According to WC, monoclinic AsFe4P (P2_1/m, #11) (non-spin-polarized) has a computed electronic band gap of 0.00 eV.
According to DFT (PBEsol), a 2D form of gallium(II) selenide (GaSe) has a computed electronic band gap of 1.71 eV.
Measurements on SiC (6H, P63mc) find a band gap of 3.05 eV. At the DFT (PBEsol) level, trigonal silicon carbide (SiC) (P3m1, #156) shows a computed electronic band gap of 1.64 eV.
According to HSEsol, cubic Br6Na2Os (Fm-3m, #225) has a computed electronic band gap of 0.00 eV.
According to DFT (PBE), orthorhombic C2Si3 (Imm2, #44) (P = 20 GPa) has a computed electronic band gap of 0.00 eV.
In the lab, unstrained TiO2 (anatase, I41/amd) shows a band gap of 3.14 eV (powder, single-beam photoacoustic spectroscopy). According to DFT (PBEsol), cubic titania (TiO2) (Fm-3m, #225) (lattice fixed to that of ZrO2) has a computed electronic band gap of 0.96 eV.
According to DFT (PBEsol), hexagonal KO3PZn4 (P-6m2, #187) has a computed electronic band gap of 0.38 eV.
At the DFT (PBE) level, orthorhombic Si4TaTi2V (Pmm2, #25) (lattice fixed to that of HfTi2VSi4) shows a computed electronic band gap of 0.00 eV.
At the LAK level, tetragonal GeHf2O6 (I4/mmm, #139) shows a computed electronic band gap of 0.66 eV.
According to r2SCAN meta-GGA, In2GaAl3As6 (P3m1) has a computed electronic band gap of 0.83 eV.
At the HSE06@PBE level, a 2D form of Bi4GeSnTe8 shows a computed electronic band gap of 0.54 eV.
At the HSE06+SOC level, InAlPAs (Pmm2) (on the lattice of InGaPAs) shows a computed electronic band gap of 1.73 eV.
At the HSE06+D3(BJ) level, monoclinic MgS2Se2Zn3 (Pm, #6) (+1.2% shear, axes [001] and [100]) shows a computed electronic band gap of 2.71 eV.
At the DFT (PBE) level, tetragonal Ge2HfO6Ti (P4/mmm, #123) shows a computed electronic band gap of 1.18 eV.
Experimentally, unstrained Li2W2O7 (P-1) has a band gap of 4.03 eV (powder, UV-Vis diffuse reflectance). According to r2SCAN meta-GGA, triclinic lithium ditungstate (Li2W2O7) (P-1, #2) (+2% biaxial strain in (001), no Poisson relaxation) has a computed electronic band gap of 3.95 eV.
At the HSE03 level, trigonal Al2B3GaN6 (P3m1, #156) (+4.5% shear, axes [11-20] and [1-100]) shows a computed electronic band gap of 4.48 eV.
At the HSE06 hybrid DFT level, trigonal Cd2HgS2Se (P3m1, #156) (-1.6% (0001) biaxial strain) shows a computed electronic band gap of 1.16 eV.
At the r2SCAN meta-GGA level, cubic AuCu2Sn (Fm-3m, #225) (lattice fixed to that of Cu2NiSn) shows a computed electronic band gap of 0.00 eV.
According to DFT (PBEsol), tetragonal Ba2HfNbO6 (P4/mmm, #123) (+6.75% shear, axes [001] and [110]) has a computed electronic band gap of 0.00 eV.
When KTa0.5Nb0.5O3 (alloy) is measured, the band gap is 3.6 eV. According to PBE0@PBE, rhombohedral K2NbO6Ta (R3m, #160) has a computed electronic band gap of 4.76 eV.
According to HSEsol, hexagonal AuLiSe (P6_3/mmc, #194) has a computed electronic band gap of 0.00 eV.
At the HSEsol level, tetragonal O6Pb2SnTi (P4mm, #99) (+2% (001) biaxial strain) shows a computed electronic band gap of 3.43 eV.
In experiments on CaCuP (hexagonal, planar Cu-P sheets, P63/mmc), the band gap is 0.9 eV (film, optical transmission and reflection). At the DFT (PBE) level, hexagonal CaCuP (P6_3/mmc, #194) shows a computed electronic band gap of 0.00 eV.
According to DFT (PBE), monoclinic Pd2S2SeTe (P2_1, #4) (P = 8 GPa) has a computed electronic band gap of 0.00 eV.
At the DFT (PBE) level, orthorhombic Ge2O8SiSn (Cmmm, #65) shows a computed electronic band gap of 1.83 eV.
According to DFT (PBEsol), tetragonal Ba2HfO6Pb (P4/mmm, #123) (+1.2% [001] uniaxial strain) (remark: doubtful: the gap is so narrow that the bands may be crossed or inverted) has a computed electronic band gap of 0.11 eV.
In the lab, unstrained YTaO4 (P2/c) shows a band gap of 5.1 eV (powder, absorption edge and luminescence excitation). At the GLLB-SC level, M'-yttrium tantalate (+2% (010) biaxial strain) shows a computed electronic band gap of 6.64 eV.
Measurements on unstrained NaNO2 (Imm2) find an optical gap of 3.14 eV (293.15 K, optical absorption edge). At the DFT (PBE) level, ferroelectric sodium nitrite (-0.8% [010] uniaxial strain) shows a computed electronic band gap of 2.40 eV.
Experimentally, Mg0.5Zn0.5O (alloy) has a band gap of 4.5 eV (film). At the HSE06@PBE level, monoclinic MgO2Zn (Pm, #6) (-1% (010) biaxial strain) shows a computed electronic band gap of 3.57 eV.
At the HSE06@PBE level, tetragonal CsLaNb2O7 (P4/mmm, #123) shows a computed electronic band gap of 3.55 eV.
According to GLLB-SC, monoclinic Ge4SSe2Te (Pm, #6) (Pm configuration, 44% heteroatomic pairs) has a computed electronic band gap of 1.03 eV.
According to DFT (PBE), monoclinic Hg5SSe5Zn (Pm, #6) (lattice fixed to that of Cd5ZnSSe5) has a computed electronic band gap of 0.00 eV.